First-principles data

At the PBE0 level, HgK2SiTe4 (space group I-42m) (-0.75% axial strain in the [001] direction) shows an average volume per atom of 33.7 Å³ per atom.

At the PBEsol level, Pt3Pd3Ge8 (space group P2/m) shows an average volume per atom of 17.3 Å³ per atom.

According to r2SCAN, tetragonal Cr2B (under 3 GPa) has an average volume per atom of 9.1 Å³ per atom. Measurements on Cr2B (I4/mcm) at ambient pressure find a volume of 9.67 Å³/atom (diffraction).

According to PET-OMAD-S (machine-learned potential), GaZnAgS3 (space group Cm) (-2% isotropic strain within the (001) plane) has an average volume per atom of 20.0 Å³ per atom.

At the SG4 level, Pd2RuSi4 (space group R-3m) shows an average volume per atom of 15.2 Å³ per atom.

According to PET-OMat-S (machine-learned potential), Ti3Y5N8 (space group R-3m) has an average volume per atom of 12.5 Å³ per atom.

At the HSE06 level, Pt2In (space group P63/mmc) shows an average volume per atom of 16.8 Å³ per atom.

According to r2SCAN, MnK2FCl4 (space group P4/mmm) has an average volume per atom of 25.2 Å³ per atom.

According to r2SCAN, Ga2RhHf6 (space group P-62m) has an average volume per atom of 19.5 Å³ per atom.

At the r2SCAN+D3(BJ) level, C10H16N2O2 (space group P-1) (under 1 GPa) shows an average volume per atom of 7.5 Å³ per atom. Measurements on C10H16N2O2 (P-1) at ambient pressure find a volume of 8.25 Å³/atom (150 K, diffraction).

According to SevenNet-0 (machine-learned potential), In3Pt2Nd3 (space group P-62m) has an average volume per atom of 25.5 Å³ per atom.

At the PBEsol level, SnCdK2I6 (space group R3) shows an average volume per atom of 41.2 Å³ per atom.

According to r2SCAN+D3(BJ), C4H5BrN2O (space group P-1) (-3% biaxial strain in the (001) plane) has an average volume per atom of 10.6 Å³ per atom. Experimentally, unstrained C4H5BrN2O (P-1) has a volume of 11.53 Å³/atom (293 K, diffraction).

According to r2SCAN, Pt3MnO6 (space group Cmmm) (remark: not the ground state) has an average volume per atom of 11.4 Å³ per atom.

At the PBEsol+D3(BJ) level, SiSe2 (space group P63/mmc) shows an average volume per atom of 18.9 Å³ per atom. In experiments on SiSe2 (Ibam), the volume is 28.25 Å³/atom (diffraction).

At the rVV10 level, SiHBr3 (space group P63) shows an average volume per atom of 28.4 Å³ per atom.

At the PBEsol level, GaB2Sb3 (space group Imm2) shows an average volume per atom of 21.0 Å³ per atom.

According to r2SCAN, TiYCl6 (space group Fm-3m) has an average volume per atom of 31.9 Å³ per atom.

According to HSE06+D3(BJ), SnSSe (space group P2) has an average volume per atom of 27.0 Å³ per atom.

According to r2SCAN, CuCo7N2 (space group P4/mmm) has an average volume per atom of 10.2 Å³ per atom.

At the MACE-MPA-0 (machine-learned potential) level, Ga3InAsPSb2 (space group I212121) shows an average volume per atom of 27.4 Å³ per atom.

According to optB88-vdW, CoNiS3 (space group R-3) has an average volume per atom of 14.7 Å³ per atom.

At the HISS level, AlErSi2 (space group P-3m1) shows an average volume per atom of 19.1 Å³ per atom.

According to LDA, Al2Cu2AgPt3 (space group Pmmm) has an average volume per atom of 13.6 Å³ per atom.

At the HSE06 level, Pb3Cd2Te5 (space group R-3m) shows an average volume per atom of 31.8 Å³ per atom.

According to r2SCAN, Sr2HfTiO6 (space group Fm-3m) (at 10 GPa) has an average volume per atom of 12.3 Å³ per atom.

According to HSE06, HgKBr3 (space group Pm-3m) has an average volume per atom of 34.5 Å³ per atom.

According to AM05, InGa5AsSb5 (space group P3m1) has an average volume per atom of 28.7 Å³ per atom.

At the r2SCAN level, Mg3SeTe2 (space group P-3m1) shows an average volume per atom of 24.3 Å³ per atom.

According to PBEsol, HgAu2GeS4 (space group I-42m) has an average volume per atom of 22.5 Å³ per atom.

At the PET-OMat-S (machine-learned potential) level, Ti2Co (space group I4/mmm) (+2.4% uniaxial strain along [110]) shows an average volume per atom of 14.4 Å³ per atom. Experimentally, unstrained Ti2Co (Fd-3m) has a volume of 12.70 Å³/atom (diffraction).

At the LDA level, GaNi5P (space group P4/mmm) (-1.6% isotropic strain within the (100) plane) shows an average volume per atom of 10.7 Å³ per atom.